At the PBEsol level, ScPt2Zn (space group Fmmm) (remark: doubtful: it relaxed to a cell whose proportions differ from the given one's by over 8%) shows a volume of 15 A^3/atom.
At the r2SCAN+rVV10 level, V3Se2 (space group I4/mmm) shows a volume of 16 A^3/atom.
According to PBEsol, AlBN2 (space group R3m) has a volume of 8 A^3/atom.
At the AM05 level, LiSn2I5 (space group C2) shows a volume of 40 A^3/atom.
At the HISS+SOC level, Rb4TeSe (space group P4/mmm) shows a volume of 47 A^3/atom.
At the PBEsol level, HfZrCN (space group P-6m2) shows a volume of 12 A^3/atom.
At the r2SCAN level, NbNi2 (space group Cmcm) (+0.8% biaxial strain in the (001) plane) shows a volume of 13 A^3/atom.
According to r2SCAN, ilmenite-type zinc metagermanate (space group R-3) (+1.5% biaxial strain in the (11-20) plane) has a volume of 10 A^3/atom.
According to LDA, TiGe3C4 (space group P3m1) has a volume of 12 A^3/atom.
At the r2SCAN+rVV10 level, CoBiS (space group Pmn21) shows a volume of 18 A^3/atom.
According to r2SCAN+D3(BJ), CsKAg2O4 (space group C2) has a volume of 22 A^3/atom.
According to r2SCAN+D3(BJ), orthorhombic silicon disulfide (space group Ibam) has a volume of 24 A^3/atom. Measurements on it find a volume of 24.65 Å³/atom (diffraction).
According to r2SCAN, Zn4As2IBr (space group I-4) (+0.8% biaxial strain in the (100) plane) has a volume of 26 A^3/atom.
According to PBEsol, Rb2LiInBr2Cl4 (space group P-1) has a volume of 28 A^3/atom.
At the HSE06 level, sodium disulfide (NaS) (space group Immm) shows a volume of 24 A^3/atom. Measurements on NaS (R-3m) find a volume of 26.23 Å³/atom (diffraction).
According to HISS, ZnTl2SnSb4 (space group I-42m) has a volume of 34 A^3/atom.
According to HSE06, ilmenite-type ZnMnO3 has a volume of 10 A^3/atom.
At the MS2 level, RhIrNi2Al4 (space group Pmm2) shows a volume of 13 A^3/atom.
At the PET-MAD-S 1.6 (machine-learned potential) level, Ti6MoAlC4 (space group P-6m2) shows a volume of 13 A^3/atom.
At the PBEsol+U level, NiSnF6 (space group R-3) (at 2.5 GPa) shows a volume of 12 A^3/atom. Experiment gives NiSnF6 (R-3) at ambient pressure a volume of 13.18 Å³/atom (diffraction).
At the SevenNet-0 (machine-learned potential) level, silver zinc phosphate (AgZnPO4) (space group I-4) shows a volume of 15 A^3/atom. Experiment gives AgZnPO4 (P21/c) a volume of 14.08 Å³/atom (296 K, diffraction).
According to MS1, NaLi2BrI2 (space group I4/mmm) has a volume of 27 A^3/atom.
At the r2SCAN level, TlNbO3 (space group P4mm) shows a volume of 16 A^3/atom.
According to MACE-MPA-0 (machine-learned potential), TaNb2V2Mo (space group Cmmm) has a volume of 16 A^3/atom.